Simulation summary

## Nb2GaScO8 in No. 2, +4.5% biaxial strain in the (010) plane, other dimensions held
PBEsol results
remark: doubtful
mean electron mass: 1.92 m_e

## CdCu2ZnO4 in Cmmm
SevenNet-0 (machine-learned potential) results
energy of formation: -0.76 eV/atom

## La4AsTe3 in R-3m
PET-OMat-S (machine-learned potential) results
lowest optical phonon at the zone centre (negative if imaginary): 52.48 cm⁻¹

## MnCrSe4 in No. 12
PBEsol+SOC results
density of states within about 0.2 eV of the Fermi level: 0.388 states/eV per atom
largest spin moment on one atom: 3.032 μB
largest orbital moment on one atom, in size: 0.037 μB

## dinickel germanide (Ni2Ge) in No. 129
LAK results
density of states within about 0.2 eV of the Fermi level: 0.254 states/eV per atom

## In2Cu3 in No. 64
r2SCAN results
density of states within about 0.2 eV of the Fermi level: 0.302 states/eV per atom
energy relative to the P-3m1 structure: 24.15 meV/atom

## Ga4InP3Sb2 in No. 44, -0.8% uniaxial strain along [001]
HSE06 results
longest distance from In to its first shell of neighbours: 2.741 Å
mean transverse strain: 0.252 %

## Li2UO4 in I4/mmm
r2SCAN results
lowest optical phonon at the zone centre (negative if imaginary): -230.5 cm⁻¹
mean electronic relative permittivity: 3.829
long-wavelength refractive index (mean over directions): 1.957
birefringence (extraordinary less ordinary index): -0.256

## Ca2CuAgCoO2S2 in I-4m2
PET-OMat-S (machine-learned potential) results
volume: 15.5 Å³/atom

## Ga2Ca3O6 in No. 139, +1% uniaxial strain along [100]
LDA results
calculated smallest direct gap: 2.425 eV

## InLaCa2Si in No. 107, -1.5% biaxial strain in the (001) plane, other dimensions held
r2SCAN results
mean distance to the nearest neighbour: 2.937 Å
shortest distance from In to its first shell of neighbours: 2.602 Å
longest distance from In to its first shell of neighbours: 2.602 Å

## kyanite (Al2SiO5)
HSEsol results
calculated band gap: 7.61 eV
measured: band gap = 9.4 eV (kyanite, 300 K, normal-incidence specular reflectance)

## LaSrNaBr6 in No. 143
PET-MAD-S 1.6 (machine-learned potential) results
energy of formation: -2.36 eV/atom

## barium diphosphate (Ba2P2O7) in No. 12
PBEsol results
volume: 16.5 Å³/atom
measured: Ba2P2O7 (Pnma): volume = 16.33 Å³/atom (298 K, diffraction)

## AlLuH6 in No. 166, at 8 GPa
rev-vdW-DF2 results
remark: doubtful
hole mass (harmonic mean over directions): 0.403 m_e

## MnBaSb2 in No. 129
r2SCAN results
density: 5.827 g/cm³
mean distance to the nearest neighbour: 3.073 Å
lattice constant a: 4.476 Å
lattice constant c: 12.40 Å
mean distance from the Ba site to its 12 nearest neighbours: 3.759 Å